When ZnInAlS4 (I-4) (-1.5% biaxial strain in the (100) plane) is calculated with DFT-r2SCAN (remark: without LO-TO splitting), the highest Γ-point phonon frequency is 455 cm^-1.
We ran TPSS on SiC (C2/m) (uniaxial [100] strain of -3.6%, laterally clamped) and found that its strain energy Es is 19.70 meV atom⁻¹ and its axial stress under uniaxial loading (tensile positive) is -16.30 GPa.
When Cd2SiGePAs3 (P1) is calculated with DFT-r2SCAN, the hole eff. mass (directional harmonic avg.) is 0.149 m0.
When Au₂Ba₅O₈ (I4/mmm) is calculated with DFT-PBEsol (remark: doubtful), the static k value is 19.
We ran DFT-r2SCAN on B₄Al₂N₃P₃ (C222) and found that its formation energy from the elements is -0.3 eV atom⁻¹.
Experimentally, unstrained MoS2 (P63/mmc) has a highest zone-centre phonon of 470 cm⁻¹ (300 K, infrared reflectivity). When rhombohedral MoS₂ (+2.4% shear deformation between [11̄00] and [0001]) is calculated with GFN1-xTB (tight binding) (remark: doubtful: it relaxed to a cell whose proportions differ from the given one's by over 8%; without LO-TO splitting), the highest Γ-point phonon frequency is 403 cm^-1.
We ran DFT-PBEsol on TaAlSr₂O₆ (I4/m) (in the Sr₂AlBiO₆ lattice) and found that its lowest zone-center optical phonon frequency (negative if imaginary) is 55.68 cm^-1.
When Sc₃LaS₄ (Pm3̄m) (+1.5% isotropic strain within the (001) plane) is calculated with DFT-PBEsol, the density of states within about 0.2 eV of the Fermi energy is 0.579 states/eV per atom, the strain energy Es is 6.863 meV atom⁻¹ and the mean in-plane stress σ∥ (positive = tensile) is 3.586 GPa.